Compound; Space group; Theory; Result; measured
CoZr₂; I4/mcm; rVV10; "spin moment of Zr 0.00 μB; spin moment of Co 0.00 μB"; -
Au₂Zr; I4/mmm; revTPSS; spin moment of Zr 0.00 μB; -
C15 Zn₂Zr; -; revTPSS; spin moment of Zr 0.48 μB; -
AuBe5-type ZrNi5; F-43m; r²SCAN; "spin moment of Zr 0.11 μB; spin moment of Ni 0.70 μB"; -
C15 Fe₂Zr; Fd-3m; revPBE; "spin moment of Zr 0.47 μB; spin moment of Fe 2.00 μB"; ordered moment = -0.32 μB (single crystal, for Zr, 4.2 K, polarized and unpolarized neutron diffraction), ordered moment = 1.56 μB (MgCu2 type, for Fe)
B2 ZrCo; Pm-3m; revTPSS; "spin moment of Zr 0.07 μB; spin moment of Co 1.15 μB"; -